Calculations on a (010)-oriented monoclinic Sr₂ZnWO₆ surface (11.2 Å film) with PBEsol yield a calculated minimum vertical band gap of 2.285 eV.

With PBEsol, we obtain for the (100) surface of CaFe2PAs [I4mm] (5.8 Å film) (remark: doubtful) a mean nearest-neighbor separation of 2.336 angstrom, an extent of the slab's atomic coordinates along the surface normal of 4.098 angstrom and a minimum nearest-neighbour distance of 2.093 angstrom.

Calculations on P_{Sn} (next to 1 Si and 3 Sn) in ordered Sn₀.₄Si₀.₆ [#12] (1 in 12) with r2SCAN yield a substitution energy of -0.41 eV.

Calculations on RbLaMg₂O₄ [#123] with PBEsol yield a cell volume per atom of 15.2 A^3/atom.

With HSE06, we obtain for Hf substituting for Sn in a sheet of TiSn2S6 (1 in 6) (remark: doubtful: the step to a band edge, which was taken from another method's bands, may not hold here) a calculated widest band gap in the vicinity of the Fermi level of 1.613 eV and a calculated HOMO-LUMO gap of 1.613 eV.

With PBE, we obtain for a (100)-oriented LaCuOSe surface [#129] (8.0 Å film) a calculated minimum vertical band gap of 1.506 eV. Experiment gives bulk LaCuOSe (P4/nmm) a band gap of 2.82 eV.

Calculations on Sn substituting for Sb (3-fold site) in a sheet of Sb2S3 (1 in 12) with MACE-MPA-0 (machine-learned potential) yield a substitution energy of -0.13 eV.

Calculations on Pd2Pt2Cd8MgZn3 [Fmm2] with r2SCAN yield an electronic DOS in a window of about ±0.4 eV centered on the Fermi energy of 0.339 states/eV per atom.

Calculations on InSbSTe₂ [#160] with LDA (VWN) (remark: doubtful: the gap is so narrow that the bands may be crossed or inverted) yield a calculated E_g of 0.04 eV.

With r2SCAN, we obtain for the (100) surface of Co2Si [Pnma] (4.8 Å film) an electronic DOS in a window of about ±0.2 eV centered on the Fermi energy of 0.704 states/eV per atom, a spin polarization near the Fermi level of -54.58 % and a maximum local spin moment of 1.826 μB.

With PBE, we obtain for the (100) surface of LaRhGe3 [I4mm] (6.7 Å film) a mean nearest-neighbor separation of 2.599 angstrom, an extent of the slab's atomic coordinates along the surface normal of 4.683 angstrom and a minimum nearest-neighbour distance of 2.381 angstrom.

With r²SCAN+D3(BJ), we obtain for Hf₂SSe₂Te [#156] a unit-cell parameter a of 3.768 angstrom and a unit-cell edge length c of 12.59 angstrom.